Ag5SbS4 (space group #36) was studied in optB88-vdW, where its V/N equals 21.4 A^3/atom. Experimentally, it has a volume of 20.80 Å³/atom (diffraction). Ba2V2Te2O11 (space group #11) (r2SCAN-optimized structure) was studied in CAM-B3LYP, where its calculated VBM–CBM gap equals 7.68 eV. gamma-Ni2SiO4 was studied in revPBE+D3 (remark: D3 may have made this false; in its own antiferromagnetic order), where its net spin moment equals 0.00 Bohr magnetons per atom. YB4 (space group P4/mbm) was studied in PET-MAD (a learned potential that was trained on r2SCAN), at its own relaxed structure and not DFT's, where its formation energy equals -0.68 eV/atom. Measurements on it find a formation enthalpy of -261.7 kJ/mol (UB4 type, 298 K, reaction calorimetry with Pt). Ti3GeC2 (space group P63/mmc) was studied in OFR2, where its formation energy equals -0.98 eV/atom. Within vdW-DF2, Cs2AgVS4 (space group #70) is found to have a lattice parameter a of 6.083 Å, a b-axis length of 14.328 Å and a lattice parameter c of 24.752 Å. Experiment gives it a = 5.846, b = 13.943, c = 24.241 Å (on the paper's own axes). Within HSEsol, orthorhombic HoFeO3 is found to have an ε_s of 24.2. Within rev-vdW-DF2, Reuss's bound, as under hydrostatic pressure, Ca2CuO3 (space group #71) is found to have a bulk modulus B_0 of 114 GPa.